As measured, unstrained Ba2ZrO4 (I4/mmm) has a = 4.205, c = 13.587 Å (diffraction).
Q: What does PBE give for Ruddlesden-Popper Ba2ZrO4 (I4/mmm) (-3% uniaxial strain along [110])?
A: The lattice constant a is 4.182 Å, the cell parameter along the c axis is 13.68 Å, the density is 5.972 g/cm^3, the average distance from each atom to its closest neighbor is 2.273 Å, the shortest center-to-vertex distance in the Zr coordination polyhedron is 2.091 Å and the distance from Zr to its farthest first-shell neighbor is 2.141 Å.

Task: estimate the HSE06@PBE result for rubidium aluminate (RbAlO2) (Fd-3m) (+0.8% biaxial strain in the (111) plane).
Answer: calculated Eg (direct) 4.979 eV

Task: estimate the LDA result for FeZnTe2 (R3m) (remark: not the ground state).
Answer: density of states at the Fermi level 1.417 states/eV per atom, Fermi velocity averaged over the Fermi surface 1.666 10⁵ m/s, spin polarisation near the Fermi level -72.59 % and largest atomic spin magnetic moment 2.551 μB

Task: estimate the PBE+U result for CoGa3O6 (R3).
Answer: net magnetization 0.00 Bohr magnetons per atom

Q: What does PBEsol give for ZrTi3O8 (Cm) (+1% biaxial strain in the (010) plane)?
A: The lattice constant a is 10.66 Å, the lattice parameter b is 3.805 Å, the cell parameter along the c axis is 7.726 Å, the density is 4.117 g/cm^3, the average distance from each atom to its closest neighbor is 1.929 Å and the shortest center-to-vertex distance in the Ti coordination polyhedron is 1.882 Å.

Task: estimate the PBE result for GeSi2N4 (Imma) (-1.6% biaxial strain in the (001) plane).
Answer: volume 8.8 Å3/atom

Task: estimate the PET-OMat-S (machine-learned potential) result for hexagonal Na3Sb (P63/mmc) (+1% uniaxial strain along [1-100]).
Answer: min. optical phonon freq. at Γ (imag. as negative) 40.42 1/cm

Q: What does GW (G0W0@PBE) give for Si2GeO6 (C2)?
A: The calculated Eg (direct) is 7.882 eV.

Task: estimate the LDA result for cubic cobalt zirconium hexafluoride (Fm-3m).
Answer: spin polarisation near the Fermi level -100 % and largest atomic spin magnetic moment 2.666 μB

Q: What does PBE give for CrHfCN (Cm)?
A: The net magnetization is 0.00 Bohr magnetons per atom.

Q: What does RPBE give for TiTaSi4 (F222) (at 8 GPa)?
A: The calculated energy band gap is 0.00 eV.

Task: estimate the PW91 result for TiCo4Al8 (I4/mmm).
Answer: enthalpy of formation -0.48 eV atom⁻¹